Formula & Symmetry & System & Functional & Result & lab value \\
\hline
TaCuCl$_6$ & R$\bar{3}$, no. 148 & - & r2SCAN & high-frequency dielectric constant 6.39; wavenumber of the softest optical phonon 26 cm⁻¹; maximum zone-center phonon frequency with LO-TO splitting 374 cm⁻¹; in-phase vibration frequency of Cu and its periodic replicas 68 cm⁻¹ & - \\
LiBiOI2 & P4/nmm & - & HSE06 & theoretical min. direct gap 2.20 eV & - \\
TaTiH$_3$ & P4/nmm, no. 129 & element: H & PET-OMat, harmonic, on a structure that the potential relaxed and DFT didn't & lowest zone-center optical phonon frequency (MLIP, imaginary shown as negative) 111 cm⁻¹; maximum phonon frequency at Γ from a machine-learned interatomic potential (no NAC) 1344 cm⁻¹; lowest vibrational wavenumber among modes that double the unit cell (machine-learned force field, negative when imaginary) 29 cm⁻¹; wavenumber of the largest imaginary mode from a machine-learned force field (written as negative, 0 if absent) 0 cm⁻¹; highest phonon frequency from a machine-learned interatomic potential 1344 cm⁻¹; mean phonon frequency ⟨ω⟩ (MLIP) 791 cm⁻¹ & - \\
Ge23Si4 & Fd-3m & - & HSE06 & theoretical min. direct gap 1.07 eV & - \\
Li2ZrF6 & P42/mnm & - & r²SCAN, of the electrons alone, at long wavelengths & refractive index n 1.484; optical anisotropy Δn 0.025 & - \\
CoThC$_2$ & Amm2, no. 38 & - & r2SCAN & theoretical density 9.96 g/cm^3; energy relative to the most stable decomposition products -35 meV atom⁻¹; crystal binding energy relative to isolated atoms 6.80 eV/atom; total density of states (TDOS) at E$_F$ 0.48 per eV per atom & - \\
Li2Ge2O5 & Pmn21 & - & r2SCAN & total magnetic moment per atom 0.0 Bohr magnetons per atom & - \\
MnSbS$_2$Br & C2/m, no. 12 & - & r²SCAN+rVV10 & effective mass of electrons 0.52 m₀ & - \\
Bi$_2$Au$_3$Na$_2$Rb & R$\bar{3}$m, no. 166 & - & r²SCAN+rVV10 & E$_f$ -0.4 eV/atom & - \\
In$_3$AuBa & I4mm, no. 107 & - & r2SCAN & r2SCAN square-wire resistivity ρ (w = 8 nm, T = 300 K) 31.5 μΩ-cm & - \\
LiAgB2 & R3m & - & PBEsol & line resistivity at 8 nm linewidth and 300 K (square cross-section) 28.7 μΩ-cm & - \\
cubic TaN & - & - & r2SCAN & E$_f$ -1.0 eV/atom & TaN (hexagonal): formation enthalpy = -251 kJ/mol (298 K) \\
Cd$_3$MgNaP$_3$ & Cm, no. 8 & - & r2SCAN & electron density-of-states effective mass 0.09 m₀; electron effective mass in the lightest direction 0.08 m₀; largest principal value of the conduction-band effective mass tensor 0.11 m₀; energy separation to the next conduction band at the CBM 1.58 eV; hole DOS mass 0.72 m₀; m$_h$* along the lightest direction 0.15 m₀ & - \\
ZnCd$_3$Ge$_4$O$_{12}$ & I4$_1$/a, no. 88 & - & r2SCAN & effective mass of electrons 0.27 m₀ & - \\
BiTl$_2$ & P$\bar{6}$2m, no. 189 & - & r2SCAN & total magnetic moment per atom 0.0 Bohr magnetons per atom & - \\
HgPt$_3$ & P4/mmm, no. 123 & - & PBEsol & phonon contribution to the resistivity at T = 300 K along the best-conducting axis 13.70 μΩ-cm; electrical resistivity anisotropy ratio (max/min) 1.87; phonon-limited electrical resistivity at 77 K from the Ziman formula 3.31 μΩ-cm; temperature coefficient of the phonon-limited resistivity at 300 K 0.35 % per K; τ$_{Drude}$(300 K) 8.8 fs; plasma frequency (PBEsol) 5.85 eV & - \\
Sb$_2$SeS$_2$ & R3m, no. 160 & - & r²SCAN+rVV10 & E$_f$ -0.3 eV/atom & - \\
DyMoB4 & Pbam & - & r2SCAN & theoretical density 7.92 g/cm^3; energy relative to the most stable decomposition products -42 meV atom⁻¹ & - \\
TlI & P63/mmc & - & r²SCAN+rVV10 & average volume per atom 42 Å^3/atom & TlI (Pm-3m): volume = 36.99 Å³/atom (diffraction) \\
elpasolite AlKCs$_2$F$_6$ & - & - & HSE06 & theoretical min. direct gap 9.20 eV & - \\
NbSnO$_3$ & R3m, no. 160 & - & r2SCAN & site magnetic moment (max.) 0.13 Bohr magnetons; magnetisation μ$_{0M}$ 0.05 T; magnitude of the spin polarisation P at the Fermi energy 7 %; energy gain of the FM state over the most stable alternative spin configuration 6 meV per magnetic atom & - \\
YCu2In & P63/mmc & - & r2SCAN & total magnetic moment per atom 0.0 Bohr magnetons per atom & - \\
L12-ordered PtFe$_3$ & - & - & r2SCAN & E$_f$ -0.2 eV/atom & - \\
AlSc$_3$O & Pm$\bar{3}$m, no. 221 & - & r²SCAN+rVV10 & E$_f$ -1.6 eV/atom & - \\
PbSnAs$_2$O$_8$ & C2/m, no. 12 & - & HSE06 & theoretical band gap 4.4 eV & - \\
RuMoTi$_2$ & Fm$\bar{3}$m, no. 225 & - & r2SCAN & E$_f$ -0.4 eV/atom & - \\
LuCuS2 & P3m1 & - & r2SCAN & theoretical band gap 1.6 eV & - \\
Na$_3$PS$_4$ & Pmn2$_1$, no. 31 & - & r²SCAN+rVV10 & E$_f$ -1.0 eV/atom & - \\
Sn$_2$CuNi & P$\bar{3}$m1, no. 164 & - & r2SCAN & E$_f$ -0.1 eV/atom & - \\
Tc$_3$Cs$_2$Ge$_3$ & P$\bar{6}$m2, no. 187 & - & r²SCAN+rVV10 & average volume per atom 28 Å^3/atom & - \\
AuI & I41/amd & - & r²SCAN+D4 & theoretical band gap 2.0 eV & - \\
TlInSe2 & Fd-3m & - & derived from perturbation theory for the dielectric response (r²SCAN) & greatest of the three principal refractive indices 3.85; mean Born effective charge Z* of indium 4.87 e & - \\